DFT results

We ran HSE06 on the (11-20) surface of Pt3Cu (R-3m) (5.4 Å film) and found that its calculated band gap is 0.00 eV.
When the (11-20) surface of CoNiCu6 (P3m1) (3.7 Å film) is calculated with HSE06, the calculated band gap is 0.00 eV.
When S₃Se₅Sn₈ (P1, triclinic) is calculated with rev-vdW-DF2, the calculated band gap is 0.55 eV.
We ran r2SCAN+SOC on Au₂Mg₃Pt(1 0 1) (P4/mmm, tetragonal) (9.1 Å slab) and found that its calculated band gap is 0.00 eV.
We ran HSE06 on Au₂CuTa(1 1 0) (P4mm, tetragonal) (10.1 Å slab) and found that its calculated band gap is 0.00 eV.
When Al₂BaS₄(1 0 0) (P4/nbm, tetragonal) (15.3 Å slab) is calculated with HSE06, the calculated band gap is 4.56 eV. Experimentally, bulk Al2BaS4 (cubic, Pa-3) has a band gap of 4.1 eV.
When Ga₂S₃Se₂ (Cm, monoclinic) is calculated with LDA, the calculated band gap is 1.90 eV.
We ran LDA on CCoLa(0 1 0) (P2₁/c, monoclinic) (9.4 Å slab) and found that its calculated band gap is 0.00 eV.
When Cu₂Nb(1 0 0) (I4/mmm, tetragonal) (4.1 Å slab) is calculated with HSE06, the calculated band gap is 0.00 eV.
We ran PBE0 on As₄CdSi₂Zn (C2, monoclinic) and found that its calculated band gap is 2.29 eV.
We ran r²SCAN on Al₄Cu₃ (R3̄m, rhombohedral) and found that its calculated band gap is 0.00 eV.
When NbTaV₁₀ (C2/m, monoclinic) is calculated with HSE06, the calculated band gap is 0.00 eV.
When InSbSe₃(1 0 0) (Pnma, orthorhombic) (10.1 Å slab) is calculated with HSE06, the calculated band gap is 1.32 eV. Measurements on bulk InSbSe3 (Pnma) find a band gap of 0.92 eV (optical measurement).
When the (010) surface of TiPt2 (Immm) (7.5 Å film) is calculated with HSE03+SOC, the calculated band gap is 0.00 eV.
We ran HSE06 on CaInLaZn(1 1 0) (F4̄3m, cubic) (5.3 Å slab) and found that its calculated band gap is 0.00 eV.
When MnRuScSi₂(1 0 0) (I4̄m2, tetragonal) (3.9 Å slab) is calculated with HSEsol, the calculated band gap is 0.00 eV.
We ran sX-LDA on As₂Be₂LiNa(112̄0) (P3̄m1, trigonal) (9.5 Å slab) and found that its calculated band gap is 1.60 eV.
When C₄N₂H₁₂Br (P2₁/c, monoclinic) is calculated with HSE06, the calculated band gap is 6.17 eV.
When a thin film exposing the (311) face of Al₃Yb (approximately 8 Å thick) is calculated with HSE06, the calculated band gap is 0.00 eV.
We ran r²SCAN on Al₆CuLa₂Si₄(101̄1) (R3̄m, rhombohedral) (7.2 Å slab) and found that its calculated band gap is 0.00 eV.
When the (11-20) surface of In5Te2SeS2 (R-3m) (6.2 Å film) is calculated with r²SCAN, the calculated band gap is 0.00 eV.
When the (010) surface of NbP2 (C2/m) (4.9 Å film) is calculated with vdW-DF3-opt2, the calculated band gap is 0.00 eV.
We ran r2SCAN+rVV10 on the (110) surface of ZrSnO4 (C2/c) (9.2 Å film) and found that its calculated band gap is 3.36 eV.
We ran HISS on NOTi₄(1 0 0) (I4₁md, tetragonal) (10.4 Å slab) and found that its calculated band gap is 0.00 eV.